First-principles data

PbGeI₄ [C2/m, No. 12] was studied in PBE, where its average volume per atom equals 39.3 A^3/atom.
CuAl₂ [P3̄m1, No. 164] was studied in PBE, where its average volume per atom equals 14.8 A^3/atom. Experimentally, CuAl2 (I4/mcm) has a volume of 14.96 Å³/atom (diffraction).
fluorite cadmium(II) fluoride ([110] axis strained uniaxially by -3%) was studied in vdW-DF-C09, where its average volume per atom equals 13.1 A^3/atom. As measured, unstrained CdF2 (Fm-3m) has a volume of 13.03 Å³/atom (diffraction).
Within r2SCAN, TiCoNiAl [P4mm] is found to have an average volume per atom of 12.4 A^3/atom.
monoclinic indium digermanate (at 3 gigapascals) was studied in revPBE, where its average volume per atom equals 13.6 A^3/atom. When In2Ge2O7 (C2/m) at ambient pressure is measured, the volume is 12.54 Å³/atom (diffraction).
ZrTiO4 [P-4m2] (at 8 GPa) was studied in PBE, where its average volume per atom equals 10.4 A^3/atom.
Within r2SCAN, CdHgSTe [P3m1] (+0.8% biaxial strain in the (0001) plane) is found to have an average volume per atom of 30.9 A^3/atom.
Within PBEsol, AlPtMo₆ [Pm3̄, No. 200] ([111] axis strained uniaxially by +1.5%) is found to have an average volume per atom of 15.1 A^3/atom.
Al₂PSb [P3m1, No. 156] ([112̄0] axis strained uniaxially by -0.5%) was studied in PBEsol, where its average volume per atom equals 24.4 A^3/atom.
Within PET-MAD-S 1.6 (machine-learned potential), NiLa₂SiS₆ [P4/mmm, No. 123] (at 5 gigapascals) is found to have an average volume per atom of 18.3 A^3/atom.
Within PBEsol, Nb₂TaN₃ [C2/m, No. 12] (at 5 gigapascals) is found to have an average volume per atom of 10.4 A^3/atom.
PtTe [R3̄m, No. 166] ([11̄00] axis strained uniaxially by +1%) was studied in LDA, where its average volume per atom equals 22.3 A^3/atom. As measured, unstrained PtTe (R-3m) has a volume of 22.65 Å³/atom (diffraction).
Within PET-OMat-S (machine-learned potential), FePbO₂ [P4/mmm, No. 123] is found to have an average volume per atom of 15.0 A^3/atom.
Within PET-OMat-S (machine-learned potential), Sc₃YO₆ [R3, No. 146] is found to have an average volume per atom of 12.6 A^3/atom.
Within PBEsol, Mg2Hg6SeSTe6 [R3m] is found to have an average volume per atom of 32.1 A^3/atom.
InPS₂Te₂ [C2, No. 5] (-2% equibiaxial strain in (001)) was studied in PBE+D3(BJ), where its average volume per atom equals 28.6 A^3/atom.
Within PET-OMAD-S (machine-learned potential), HgCdTe₂ [P3m1, No. 156] is found to have an average volume per atom of 34.4 A^3/atom.
Within PET-OMat-S (machine-learned potential), Cs2HfTiBr6 [P-3m1] is found to have an average volume per atom of 34.0 A^3/atom.
Within SevenNet-l3i5+D3(BJ) (machine-learned potential), In4Te5S [Cm] is found to have an average volume per atom of 34.0 A^3/atom.
Within GFN1-xTB (tight binding), GeSi₅ [P3m1, No. 156] is found to have an average volume per atom of 22.3 A^3/atom.
CsTlF3 [Fm-3m] was studied in PBE, where its average volume per atom equals 23.1 A^3/atom.
Cu2Zn3O5 [R3m] was studied in PBE, where its average volume per atom equals 12.1 A^3/atom.
Within PBEsol, MoTaN₂ [P3m1, No. 156] is found to have an average volume per atom of 10.2 A^3/atom.
Within PBEsol, BaSeO₃ (barium selenite) [P2₁/m, No. 11] is found to have an average volume per atom of 17.0 A^3/atom.
Within PBE, L12 InLa₃ [Pm3̄m, No. 221] (-2% equibiaxial strain in (110)) is found to have an average volume per atom of 31.9 A^3/atom. When unstrained InLa3 (Pm-3m) is measured, the volume is 32.88 Å³/atom (diffraction).
wurtzite gallium(III) arsenide was studied in GFN1-xTB (tight binding), where its average volume per atom equals 24.1 A^3/atom. In experiments on GaAs (F-43m), the volume is 22.59 Å³/atom (diffraction).
Ga3InAs4 [P-43m] was studied in PBE+D3, where its average volume per atom equals 24.8 A^3/atom.
FeSi-type osmium monosilicide was studied in LDA, where its average volume per atom equals 13.1 A^3/atom. As measured, it has a volume of 13.22 Å³/atom (diffraction).
tetragonal calcium titanium oxide [I4/mcm, No. 140] was studied in PBEsol, where its average volume per atom equals 11.0 A^3/atom. Measurements on CaTiO3 (I4/mcm) find a volume of 11.76 Å³/atom (298 K, diffraction).
Within PBE, Sn₂CuAg₅ [Pm, No. 6] (+2% equibiaxial strain in (001)) is found to have an average volume per atom of 18.9 A^3/atom.
Within r2SCAN, ZrSi₃O₈ [P2/m, No. 10] is found to have an average volume per atom of 9.0 A^3/atom.
Within PBEsol, RbIn3C5 [Amm2] is found to have an average volume per atom of 26.3 A^3/atom.